Computed values

| Crystal | Space group | Case | Theory | Result | lab value |
|---|---|---|---|---|---|
| hcp lutetium | - | - | GGA-PBEsol | ab-plane electron-phonon resistivity at 300 K 53.62 μΩ-cm; 300 K lattice-scattering resistivity along c 24.76 μΩ-cm; λe-ph 0.573; mean free path of electrons at 300 K 2.683 nm | resistivity 76.6 μΩ cm (in the basal plane, 295 K, handbook value), resistivity 34.7 μΩ cm (along c, 295 K, handbook value), electron–phonon coupling constant 0.31 |
| Li2F | P-3m1 | - | GGA-PBEsol | ab-plane electron-phonon resistivity at 300 K 6.141 μΩ-cm; mean free path of electrons at 300 K 23.01 nm | - |
| CaRh₂P₂ | I4/mmm | - | GGA-PBEsol | ab-plane electron-phonon resistivity at 300 K 85.30 μΩ-cm; 300 K lattice-scattering resistivity along c 31.69 μΩ-cm; λe-ph 0.524; mean free path of electrons at 300 K 5.344 nm | - |
| CuAl2-type AgIn₂ | - | - | r2SCAN meta-GGA | ab-plane electron-phonon resistivity at 300 K 13.16 μΩ-cm; 300 K lattice-scattering resistivity along c 15.60 μΩ-cm; λe-ph 0.830; mean free path of electrons at 300 K 7.503 nm | - |
| HfTaC₂ | P4/nmm | m/n superlattice, m = 2, n = 2 | GGA-PBEsol | ab-plane electron-phonon resistivity at 300 K 23.71 μΩ-cm; 300 K lattice-scattering resistivity along c 23.70 μΩ-cm; λe-ph 0.584; mean free path of electrons at 300 K 5.796 nm | - |
| HfNbC2 | P4/mmm | 1 + 1 superlattice | GGA-PBEsol | ab-plane electron-phonon resistivity at 300 K 21.51 μΩ-cm; 300 K lattice-scattering resistivity along c 14.53 μΩ-cm; λe-ph 0.609; mean free path of electrons at 300 K 5.973 nm | - |
| CoAl4 | I4/m | - | GGA-PBEsol | ab-plane electron-phonon resistivity at 300 K 20.45 μΩ-cm; 300 K lattice-scattering resistivity along c 9.742 μΩ-cm; λe-ph 0.324; mean free path of electrons at 300 K 9.358 nm | - |
| barium disilicide | P-3m1 | at the lattice parameters of CaSi₂ | r2SCAN meta-GGA | ab-plane electron-phonon resistivity at 300 K 18.89 μΩ-cm; 300 K lattice-scattering resistivity along c 43.66 μΩ-cm; λe-ph 0.483; mean free path of electrons at 300 K 8.180 nm | - |
| Ti₂CGa MAX phase | - | - | GGA-PBEsol | ab-plane electron-phonon resistivity at 300 K 9.899 μΩ-cm; 300 K lattice-scattering resistivity along c 43.17 μΩ-cm; λe-ph 0.171; mean free path of electrons at 300 K 12.87 nm | - |
| γ-ZrH | P42/mmc | - | GGA-PBEsol | ab-plane electron-phonon resistivity at 300 K 34.86 μΩ-cm; 300 K lattice-scattering resistivity along c 17.07 μΩ-cm; λe-ph 0.378; mean free path of electrons at 300 K 5.196 nm | - |
| AlNbC₂ | R-3m | - | GGA-PBEsol | ab-plane electron-phonon resistivity at 300 K 19.85 μΩ-cm; 300 K lattice-scattering resistivity along c 31.21 μΩ-cm; λe-ph 0.509; mean free path of electrons at 300 K 8.033 nm | - |
| LaCu₂ | P6/mmm | uniaxial strain ε = +0.8% along [0001] | GGA-PBEsol | ab-plane electron-phonon resistivity at 300 K 15.21 μΩ-cm; 300 K lattice-scattering resistivity along c 26.21 μΩ-cm; λe-ph 0.412; mean free path of electrons at 300 K 6.608 nm | - |
| alpha-magnesium metal | - | - | GGA-PBEsol | ab-plane electron-phonon resistivity at 300 K 3.991 μΩ-cm; 300 K lattice-scattering resistivity along c 3.335 μΩ-cm; λe-ph 0.239; mean free path of electrons at 300 K 26.32 nm | resistivity 4.5 μΩ cm (hexagonal, single crystal, in the basal plane, 298 K), resistivity 3.8 μΩ cm (single crystal, along c, 293 K), electron–phonon coupling constant 0.35 |
| hcp scandium | P6₃/mmc | at 1.5 GPa | r2SCAN meta-GGA | ab-plane electron-phonon resistivity at 300 K 82.92 μΩ-cm; 300 K lattice-scattering resistivity along c 33.72 μΩ-cm; λe-ph 0.648; mean free path of electrons at 300 K 1.864 nm | Sc (P63/mmc) at ambient pressure: resistivity 70.9 μΩ cm (in the basal plane, 295 K, handbook value); Sc (hcp, P63/mmc) at ambient pressure: resistivity 30 μΩ cm (along c, 298 K) |
| D022 hafnium trialuminide | - | - | GGA-PBEsol | ab-plane electron-phonon resistivity at 300 K 9.639 μΩ-cm; 300 K lattice-scattering resistivity along c 10.32 μΩ-cm; λe-ph 0.203; mean free path of electrons at 300 K 16.29 nm | - |
| ZnCu | P6₃/mmc | - | GGA-PBEsol | ab-plane electron-phonon resistivity at 300 K 3.995 μΩ-cm; 300 K lattice-scattering resistivity along c 3.294 μΩ-cm; λe-ph 0.261; mean free path of electrons at 300 K 20.51 nm | ZnCu (Pm-3m): resistivity 5 μΩ cm |